Calculated properties

Within M11, WSc₆O₁₂ in R3̄ (at a pressure of 4.5 GPa) is found to have a calculated band gap of 10.18 eV. Within PET-OMat-S (machine-learned potential), Li2MgY3S6 in C2/m is found to have a bulk modulus of 61 GPa. VAs2 in I4/mmm was studied in vdW-DF3-opt1, where its bulk modulus equals 94 GPa. C₁₈H₁₂N₂O₂ in P1̄ was studied in rVV10, where its volume equals 9.4 Å³ per atom. Experimentally, it has a volume of 9.83 Å³/atom (diffraction).